DFT results

[PBE+D3(BJ)] InCuGeSe₄ (#82), biaxially strained by +2% in the (001) plane: theoretical smallest direct gap = 0.588 eV
[HSE06 hybrid DFT] ordered Mg₀.₂₅Zn₀.₇₅O (#156): theoretical smallest direct gap = 2.880 eV [measured: Mg0.25Zn0.75O (alloy, wurtzite, P63mc): band gap = 3.8 eV (film, 300 K, optical absorption)]
[r2SCANh] benitoite-type TiBaSi₃O₉: theoretical smallest direct gap = 4.685 eV
[HSE06 hybrid DFT] VTaO₅ (#11): theoretical smallest direct gap = 3.641 eV
[DFT (PBEsol)] ordered Ba₀.₅Sr₀.₅ZrO₃ (#123): theoretical smallest direct gap = 3.478 eV
[HSE06 hybrid DFT] TiSnPb₂O₆ (#123): theoretical smallest direct gap = 3.027 eV
[HSE06@PBE] ZnSiO3 (C2/m), -2.25% uniaxial strain along [010], other dimensions held: theoretical smallest direct gap = 4.864 eV
[DFT (PBE)] HgBr₂, 2D form: theoretical smallest direct gap = 2.089 eV
[GLLB-SC] Cd3SeTe2 (Imm2), +1.5% biaxial strain in the (001) plane: theoretical smallest direct gap = 1.292 eV
[HSE06@PBE] ordered ZrGe₀.₅Si₀.₅O₄ (#82), biaxially strained by +2% in the (100) plane: theoretical smallest direct gap = 6.062 eV
[HSE06 hybrid DFT] Hf₂InKO₆ (#123): theoretical smallest direct gap = 1.759 eV
[DFT (PBEsol)] ordered Al₀.₅Ga₀.₅P₀.₇₅As₀.₂₅ (#6), -0.8% strain applied along the [100] axis: theoretical smallest direct gap = 1.294 eV